Calculated properties

Crystal & Symmetry & Theory & Remark & Result & measured \\
\hline
CdI2-type GeTe2 & - & r²SCAN+rVV10 & - & theoretical density 6.40 g/cc; ΔE vs. competing phases 128 meV per atom; cohesive energy per atom 2.94 eV atom⁻¹; DOS at the Fermi level 0.61 per eV per atom & - \\
YInSe2 & R-3m & the study of doping limits (r²SCAN+rVV10, against HSE06's band edges) & - & n-type doping limit (E_CBM − E_F) 1.07 eV; p-type Fermi-level pinning energy above the valence-band maximum -0.46 eV & - \\
Hf3SiO8 & P-43m & DFT-r2SCAN & - & O vacancy formation energy E_vac at the surface 5.53 eV & - \\
ZnInGaO4(010) slab & P2_1/m & band alignment in G0W0 (on r²SCAN's bands) & - & G0W0 ionization potential 7.17 eV; electron affinity from one-shot GW 3.90 eV & - \\
Sc7Ru2Te2 & Imm2 & r²SCAN+rVV10 & - & volume per atom 21.7 Å3/atom & - \\
CuAl3As2Se2(001) slab & P-4m2 & DFT-r2SCAN & - & γ_surf 0.31 J m-2 & - \\
V3BO6 & Pnma & r²SCAN+U & - & theoretical density 4.46 g/cc; ΔE vs. competing phases -3 meV per atom & - \\
Sc6SiSe5(131) slab & C2/m & DFT-r2SCAN & - & r2SCAN molecular adsorption energy of H2 -0.22 eV & - \\
Yb5Si3(102) slab & I4/mcm & DFT-r2SCAN & - & γ_surf 1.04 J m-2 & - \\
ZrCu2Zn & Fm-3m & r²SCAN+rVV10 & - & volume per atom 14.4 Å3/atom & volume = 14.75 Å³/atom (diffraction) \\
NbNi2B2 & Pmmn & DFT-r2SCAN & the magnetic order is undecided & maximum magnetic moment on an individual atom 0.67 μ_B; volume magnetization μ_0M 0.00 T; Fermi-level spin polarization magnitude 0.00 %; energetic preference for ferromagnetism over the lowest-lying alternative ordering -1 meV per magnetic atom & - \\
Ta2NbRh3 & Pmma & DFT-r2SCAN & - & shear elastic modulus 67 GPa; modulus of elasticity 184 GPa & - \\